We ran PBE+D3(BJ) on SnPtS$_2$Se$_2$ (#10) and found that its cell volume per atom is 21.6 Å³/atom.
We ran LDA on HfS$_3$ (#11) and found that its cell volume per atom is 19.2 Å³/atom.
We ran PBE on NbGe$_2$ (#180) and found that its cell volume per atom is 16.5 Å³/atom.
When La2HgCuSb4 (P-4m2) is calculated with PBE, the cell volume per atom is 26.7 Å³/atom.
We ran PBE on In2Ga4As5N (Cm) and found that its cell volume per atom is 23.2 Å³/atom.
We ran r²SCAN+D3(BJ) on W3VS8 (Pmm2) and found that its cell volume per atom is 17.7 Å³/atom.
We ran LDA on Sc$_2$InN$_3$ (#11) and found that its cell volume per atom is 11.4 Å³/atom.
When MgCdTe2 (I-42d) is calculated with MACE-MPA-0 (machine-learned potential), the cell volume per atom is 35.7 Å³/atom.
We ran PBE on PdNiGeSi (Pmm2) and found that its cell volume per atom is 14.2 Å³/atom.
When In$_2$Ga$_3$As$_4$Sb (#8) is calculated with PBEsol, the cell volume per atom is 26.0 Å³/atom.
When C40 TaSi2 (P6222) is calculated with SevenNet-l3i5 (machine-learned potential), the cell volume per atom is 14.7 Å³/atom. When it is measured, the volume is 14.47 Å³/atom (diffraction).
We ran PBEsol on CuPt-ordered In2SbAs (R3m) and found that its cell volume per atom is 31.4 Å³/atom.
When NbAsP (#12) is calculated with r2SCAN, the cell volume per atom is 17.0 Å³/atom.
We ran PET-OMAD-S (machine-learned potential) on Sn2SbCl (R-3m) and found that its cell volume per atom is 28.7 Å³/atom.
When NbMoS3 (P21/m) is calculated with r2SCAN, the cell volume per atom is 17.4 Å³/atom.
We ran BLYP on ilmenite CdTiO$_3$ (#148) and found that its cell volume per atom is 12.6 Å³/atom. In experiments on it, the volume is 11.85 Å³/atom (diffraction).